zinc-blende AlAs (F-43m), ε_[001] = -1%, uniaxial by PBEsol on HSE06 bands+SOC -> electron mobility averaged over all directions at room temperature 522.8 cm² V⁻¹ s⁻¹, μe along the stress axis at room temperature 269.2 cm² V⁻¹ s⁻¹, average electron mobility perpendicular to the stress at room temperature 649.5 cm² V⁻¹ s⁻¹, p-type carrier mobility at room temperature (orientational average) 220.1 cm² V⁻¹ s⁻¹, longitudinal hole mobility μh (along the stress, T = 300 K) 257.5 cm² V⁻¹ s⁻¹, mean hole mobility transverse to the applied stress at room temperature 201.4 cm² V⁻¹ s⁻¹ [lab value: unstrained AlAs (F-43m): hole mobility 100 cm²/(V s) (approximate); unstrained AlAs (cubic, F-43m): electron mobility 180 cm²/(V s) (300 K)]
zinc-blende BeSe by PBEsol on HSE06 bands+SOC -> electron mobility averaged over all directions at room temperature 541.2 cm² V⁻¹ s⁻¹, p-type carrier mobility at room temperature (orientational average) 266.1 cm² V⁻¹ s⁻¹
3C-SiC (F-43m), -1.2% biaxial strain in the (001) plane by PBEsol on HSE06 bands+SOC -> electron mobility averaged over all directions at room temperature 2423 cm² V⁻¹ s⁻¹, average electron mobility in the strained plane at room temperature 2072 cm² V⁻¹ s⁻¹, out-of-plane electron mobility at room temperature under in-plane strain 3125 cm² V⁻¹ s⁻¹, p-type carrier mobility at room temperature (orientational average) 254.0 cm² V⁻¹ s⁻¹, 300 K average hole mobility in the plane of the applied strain 266.8 cm² V⁻¹ s⁻¹, mobility of holes along the normal to the strained plane at room temperature 228.3 cm² V⁻¹ s⁻¹ [lab value: unstrained SiC (3C, F-43m): electron mobility 1000 cm²/(V s) (low field); unstrained SiC (β (cubic), F-43m): hole mobility 50 cm²/(V s)]
GaAlScN₃ (P3m1) by PBEsol on HSE06 bands+SOC -> electron mobility averaged over all directions at room temperature 220.7 cm² V⁻¹ s⁻¹, electron mobility in the ab plane at room temperature 223.4 cm² V⁻¹ s⁻¹, μe,∥c (300 K) 215.2 cm² V⁻¹ s⁻¹, p-type carrier mobility at room temperature (orientational average) 100.2 cm² V⁻¹ s⁻¹, hole drift mobility μp (⊥ c, T = 300 K) 34.49 cm² V⁻¹ s⁻¹, mobility of holes in the c direction at room temperature 231.5 cm² V⁻¹ s⁻¹
rock-salt CaS, ε_[001] = +2.4%, uniaxial by PBEsol on HSE06 bands+SOC -> electron mobility averaged over all directions at room temperature 72.52 cm² V⁻¹ s⁻¹, μe along the stress axis at room temperature 73.32 cm² V⁻¹ s⁻¹, average electron mobility perpendicular to the stress at room temperature 72.11 cm² V⁻¹ s⁻¹
Al₂GaN₃ (I-4m2) by PBEsol on HSE06 bands+SOC -> electron mobility averaged over all directions at room temperature 517.4 cm² V⁻¹ s⁻¹, electron mobility in the ab plane at room temperature 474.1 cm² V⁻¹ s⁻¹, μe,∥c (300 K) 604.2 cm² V⁻¹ s⁻¹, p-type carrier mobility at room temperature (orientational average) 43.19 cm² V⁻¹ s⁻¹, hole drift mobility μp (⊥ c, T = 300 K) 46.57 cm² V⁻¹ s⁻¹, mobility of holes in the c direction at room temperature 36.43 cm² V⁻¹ s⁻¹
wurtzite BP (P63mc), -1.2% biaxial strain in the (11-20) plane by PBEsol on HSE06 bands+SOC (remark: doubtful) -> electron mobility averaged over all directions at room temperature 2384 cm² V⁻¹ s⁻¹, average electron mobility in the strained plane at room temperature 2481 cm² V⁻¹ s⁻¹, out-of-plane electron mobility at room temperature under in-plane strain 2190 cm² V⁻¹ s⁻¹, p-type carrier mobility at room temperature (orientational average) 3418 cm² V⁻¹ s⁻¹, mobility of holes along the normal to the strained plane at room temperature 2431 cm² V⁻¹ s⁻¹ [lab value: BP (F-43m): hole mobility 500 cm²/(V s) (1e+18 carriers per cm³, 295 K); unstrained BP (F-43m): electron mobility 120 cm²/(V s) (300 K, drift mobility, purest material)]
GaBP2 (P3m1), +2% biaxial strain in the (0001) plane by PBEsol on HSE06 bands+SOC -> electron mobility averaged over all directions at room temperature 210.8 cm² V⁻¹ s⁻¹, average electron mobility in the strained plane at room temperature 230.0 cm² V⁻¹ s⁻¹, out-of-plane electron mobility at room temperature under in-plane strain 172.6 cm² V⁻¹ s⁻¹, p-type carrier mobility at room temperature (orientational average) 508.5 cm² V⁻¹ s⁻¹, 300 K average hole mobility in the plane of the applied strain 582.8 cm² V⁻¹ s⁻¹, mobility of holes along the normal to the strained plane at room temperature 360.1 cm² V⁻¹ s⁻¹
GaBNP (P3m1), +3% biaxial strain in the (0001) plane by PBEsol on HSE06 bands+SOC -> electron mobility averaged over all directions at room temperature 838.6 cm² V⁻¹ s⁻¹, average electron mobility in the strained plane at room temperature 752.0 cm² V⁻¹ s⁻¹, out-of-plane electron mobility at room temperature under in-plane strain 1012 cm² V⁻¹ s⁻¹, p-type carrier mobility at room temperature (orientational average) 165.8 cm² V⁻¹ s⁻¹, 300 K average hole mobility in the plane of the applied strain 212.5 cm² V⁻¹ s⁻¹, mobility of holes along the normal to the strained plane at room temperature 72.37 cm² V⁻¹ s⁻¹
Zn2SSe (P-4m2), +4.5% biaxial strain in the (001) plane by PBEsol on HSE06 bands+SOC -> electron mobility averaged over all directions at room temperature 503.8 cm² V⁻¹ s⁻¹, average electron mobility in the strained plane at room temperature 504.1 cm² V⁻¹ s⁻¹, out-of-plane electron mobility at room temperature under in-plane strain 503.3 cm² V⁻¹ s⁻¹, p-type carrier mobility at room temperature (orientational average) 86.26 cm² V⁻¹ s⁻¹, 300 K average hole mobility in the plane of the applied strain 69.25 cm² V⁻¹ s⁻¹, mobility of holes along the normal to the strained plane at room temperature 120.3 cm² V⁻¹ s⁻¹
zinc-blende Si₀.₅Ge₀.₅, -1% isotropic strain within the (001) plane by PBEsol on HSE06 bands+SOC -> electron mobility averaged over all directions at room temperature 1132 cm² V⁻¹ s⁻¹, average electron mobility in the strained plane at room temperature 908.0 cm² V⁻¹ s⁻¹, out-of-plane electron mobility at room temperature under in-plane strain 1579 cm² V⁻¹ s⁻¹, p-type carrier mobility at room temperature (orientational average) 3316 cm² V⁻¹ s⁻¹, 300 K average hole mobility in the plane of the applied strain 3616 cm² V⁻¹ s⁻¹, mobility of holes along the normal to the strained plane at room temperature 2715 cm² V⁻¹ s⁻¹
ordered Mg₀.₅Hg₀.₅S (P-4m2), +1% isotropic strain within the (001) plane by PBEsol on HSE06 bands+SOC -> electron mobility averaged over all directions at room temperature 216.1 cm² V⁻¹ s⁻¹, average electron mobility in the strained plane at room temperature 216.9 cm² V⁻¹ s⁻¹, out-of-plane electron mobility at room temperature under in-plane strain 214.5 cm² V⁻¹ s⁻¹
NaCl-type SrTe, at a pressure of 1 GPa by PBEsol on HSE06 bands+SOC -> electron mobility averaged over all directions at room temperature 80.33 cm² V⁻¹ s⁻¹, p-type carrier mobility at room temperature (orientational average) 61.25 cm² V⁻¹ s⁻¹
sphalerite-type CdSe, at a pressure of 3 GPa by PBEsol on HSE06 bands+SOC -> electron mobility averaged over all directions at room temperature 774.3 cm² V⁻¹ s⁻¹, p-type carrier mobility at room temperature (orientational average) 59.79 cm² V⁻¹ s⁻¹ [lab value: CdSe (zincblende, F-43m) at ambient pressure: hole mobility 10 cm²/(V s) (intrinsic); CdSe (β, F-43m) at ambient pressure: electron mobility 500 cm²/(V s) (single crystal, 300 K, largest measured, nearly pure)]
zinc-blende GaP, -2% isotropic strain within the (111) plane by PBEsol on HSE06 bands+SOC -> electron mobility averaged over all directions at room temperature 213.5 cm² V⁻¹ s⁻¹, average electron mobility in the strained plane at room temperature 163.9 cm² V⁻¹ s⁻¹, out-of-plane electron mobility at room temperature under in-plane strain 312.6 cm² V⁻¹ s⁻¹, p-type carrier mobility at room temperature (orientational average) 358.7 cm² V⁻¹ s⁻¹, 300 K average hole mobility in the plane of the applied strain 464.6 cm² V⁻¹ s⁻¹, mobility of holes along the normal to the strained plane at room temperature 146.9 cm² V⁻¹ s⁻¹ [lab value: unstrained GaP (F-43m): electron mobility 150 cm²/(V s) (298 K), hole mobility 150 cm²/(V s) (298 K)]
ZnBeSe₂ (P3m1) by PBEsol on HSE06 bands+SOC -> electron mobility averaged over all directions at room temperature 113.6 cm² V⁻¹ s⁻¹, electron mobility in the ab plane at room temperature 113.8 cm² V⁻¹ s⁻¹, μe,∥c (300 K) 113.2 cm² V⁻¹ s⁻¹, p-type carrier mobility at room temperature (orientational average) 123.7 cm² V⁻¹ s⁻¹, hole drift mobility μp (⊥ c, T = 300 K) 154.8 cm² V⁻¹ s⁻¹, mobility of holes in the c direction at room temperature 61.57 cm² V⁻¹ s⁻¹
antifluorite Na₂Te by PBEsol on HSE06 bands+SOC -> electron mobility averaged over all directions at room temperature 132.2 cm² V⁻¹ s⁻¹
zinc-blende CdTe, ε_[110] = +2.4%, uniaxial by PBEsol on HSE06 bands+SOC -> electron mobility averaged over all directions at room temperature 1288 cm² V⁻¹ s⁻¹, μe along the stress axis at room temperature 1295 cm² V⁻¹ s⁻¹, average electron mobility perpendicular to the stress at room temperature 1284 cm² V⁻¹ s⁻¹, p-type carrier mobility at room temperature (orientational average) 135.3 cm² V⁻¹ s⁻¹, longitudinal hole mobility μh (along the stress, T = 300 K) 86.81 cm² V⁻¹ s⁻¹, mean hole mobility transverse to the applied stress at room temperature 159.6 cm² V⁻¹ s⁻¹ [lab value: unstrained CdTe (zinc blende, F-43m): hole mobility 100 cm²/(V s) (approximate); unstrained CdTe (zincblende, F-43m): electron mobility 1000 cm²/(V s) (300 K)]
AlBAs2 (P-4m2) by PBEsol on HSE06 bands+SOC -> electron mobility averaged over all directions at room temperature 196.0 cm² V⁻¹ s⁻¹, electron mobility in the ab plane at room temperature 167.0 cm² V⁻¹ s⁻¹, μe,∥c (300 K) 254.1 cm² V⁻¹ s⁻¹, p-type carrier mobility at room temperature (orientational average) 827.5 cm² V⁻¹ s⁻¹, hole drift mobility μp (⊥ c, T = 300 K) 861.4 cm² V⁻¹ s⁻¹
zinc-blende GaSb (F-43m), at 1 GPa by PBEsol on HSE06 bands+SOC -> electron mobility averaged over all directions at room temperature 7347 cm² V⁻¹ s⁻¹, p-type carrier mobility at room temperature (orientational average) 1008 cm² V⁻¹ s⁻¹ [lab value: GaSb (sphalerite, F-43m) at ambient pressure: electron mobility 4000 cm²/(V s) (298 K), hole mobility 1400 cm²/(V s) (298 K)]
AlCaSiH (P3m1) by PBEsol on HSE06 bands+SOC (remark: doubtful: the k-mesh, or the interpolation on it, may be too coarse) -> electron mobility averaged over all directions at room temperature 161.6 cm² V⁻¹ s⁻¹, electron mobility in the ab plane at room temperature 219.8 cm² V⁻¹ s⁻¹, μe,∥c (300 K) 45.12 cm² V⁻¹ s⁻¹
InNaSe₂ (R-3m), -1.2% isotropic strain within the (0001) plane by PBEsol on HSE06 bands+SOC -> electron mobility averaged over all directions at room temperature 85.67 cm² V⁻¹ s⁻¹, average electron mobility in the strained plane at room temperature 93.41 cm² V⁻¹ s⁻¹, out-of-plane electron mobility at room temperature under in-plane strain 70.21 cm² V⁻¹ s⁻¹, p-type carrier mobility at room temperature (orientational average) 13.05 cm² V⁻¹ s⁻¹, 300 K average hole mobility in the plane of the applied strain 18.19 cm² V⁻¹ s⁻¹, mobility of holes along the normal to the strained plane at room temperature 2.793 cm² V⁻¹ s⁻¹
stishovite (SiO2) (P42/mnm), +1% uniaxial strain along [100] by PBEsol on HSE06 bands+SOC -> electron mobility averaged over all directions at room temperature 366.6 cm² V⁻¹ s⁻¹, μe along the stress axis at room temperature 342.5 cm² V⁻¹ s⁻¹, average electron mobility perpendicular to the stress at room temperature 378.6 cm² V⁻¹ s⁻¹ [lab value: unstrained SiO2 (amorphous): electron mobility 20 cm²/(V s) (300 K, lattice mobility)]
wurtzite ZnO (P63mc), +1.2% biaxial strain in the (0001) plane by PBEsol on HSE06 bands+SOC -> electron mobility averaged over all directions at room temperature 307.9 cm² V⁻¹ s⁻¹, average electron mobility in the strained plane at room temperature 338.9 cm² V⁻¹ s⁻¹, out-of-plane electron mobility at room temperature under in-plane strain 246.1 cm² V⁻¹ s⁻¹ [lab value: unstrained ZnO (wurtzite, P63mc): electron mobility 200 cm²/(V s) (bulk)]
Al₂GaScN₄ (P-42m), +3.6% isotropic strain within the (001) plane by PBEsol on HSE06 bands+SOC -> electron mobility averaged over all directions at room temperature 817.8 cm² V⁻¹ s⁻¹, average electron mobility in the strained plane at room temperature 806.5 cm² V⁻¹ s⁻¹, out-of-plane electron mobility at room temperature under in-plane strain 840.3 cm² V⁻¹ s⁻¹
antifluorite Li₂Se (Fm-3m), ε_[001] = +1.6%, uniaxial by PBEsol on HSE06 bands+SOC -> electron mobility averaged over all directions at room temperature 116.8 cm² V⁻¹ s⁻¹, μe along the stress axis at room temperature 132.6 cm² V⁻¹ s⁻¹, average electron mobility perpendicular to the stress at room temperature 108.9 cm² V⁻¹ s⁻¹, p-type carrier mobility at room temperature (orientational average) 27.28 cm² V⁻¹ s⁻¹, longitudinal hole mobility μh (along the stress, T = 300 K) 25.31 cm² V⁻¹ s⁻¹, mean hole mobility transverse to the applied stress at room temperature 28.26 cm² V⁻¹ s⁻¹
YRbS₂ (R-3m), -3% isotropic strain within the (0001) plane by PBEsol on HSE06 bands+SOC -> electron mobility averaged over all directions at room temperature 42.53 cm² V⁻¹ s⁻¹, average electron mobility in the strained plane at room temperature 47.22 cm² V⁻¹ s⁻¹, out-of-plane electron mobility at room temperature under in-plane strain 33.14 cm² V⁻¹ s⁻¹
ordered Ge₀.₅Si₀.₅C (P-6m2), shear strain of +2.25% between the [11-20] and [0001] directions by PBEsol on HSE06 bands+SOC -> electron mobility averaged over all directions at room temperature 154.0 cm² V⁻¹ s⁻¹, p-type carrier mobility at room temperature (orientational average) 48.46 cm² V⁻¹ s⁻¹
HgBeS₂ (R3m), ε_[0001] = +2.4%, uniaxial by PBEsol on HSE06 bands+SOC -> electron mobility averaged over all directions at room temperature 303.2 cm² V⁻¹ s⁻¹, μe along the stress axis at room temperature 433.1 cm² V⁻¹ s⁻¹, average electron mobility perpendicular to the stress at room temperature 238.2 cm² V⁻¹ s⁻¹, p-type carrier mobility at room temperature (orientational average) 23.09 cm² V⁻¹ s⁻¹, longitudinal hole mobility μh (along the stress, T = 300 K) 16.99 cm² V⁻¹ s⁻¹, mean hole mobility transverse to the applied stress at room temperature 26.13 cm² V⁻¹ s⁻¹
AlB₂N₂P (I-4m2), +1.2% isotropic strain within the (001) plane by PBEsol on HSE06 bands+SOC -> electron mobility averaged over all directions at room temperature 361.7 cm² V⁻¹ s⁻¹, average electron mobility in the strained plane at room temperature 475.6 cm² V⁻¹ s⁻¹, out-of-plane electron mobility at room temperature under in-plane strain 133.8 cm² V⁻¹ s⁻¹, p-type carrier mobility at room temperature (orientational average) 137.9 cm² V⁻¹ s⁻¹, 300 K average hole mobility in the plane of the applied strain 170.5 cm² V⁻¹ s⁻¹, mobility of holes along the normal to the strained plane at room temperature 72.80 cm² V⁻¹ s⁻¹
B₃N₂P (I-4m2) by PBEsol on HSE06 bands+SOC -> electron mobility averaged over all directions at room temperature 492.5 cm² V⁻¹ s⁻¹, electron mobility in the ab plane at room temperature 449.5 cm² V⁻¹ s⁻¹, μe,∥c (300 K) 578.6 cm² V⁻¹ s⁻¹, average electron mobility in the strained plane at room temperature 514.0 cm² V⁻¹ s⁻¹, out-of-plane electron mobility at room temperature under in-plane strain 449.5 cm² V⁻¹ s⁻¹, mobility of holes in the c direction at room temperature 38.06 cm² V⁻¹ s⁻¹
ordered Sc₀.₅Ga₀.₅N (P3m1), -1% isotropic strain within the (0001) plane by PBEsol on HSE06 bands+SOC -> electron mobility averaged over all directions at room temperature 730.4 cm² V⁻¹ s⁻¹, average electron mobility in the strained plane at room temperature 887.6 cm² V⁻¹ s⁻¹, out-of-plane electron mobility at room temperature under in-plane strain 416.0 cm² V⁻¹ s⁻¹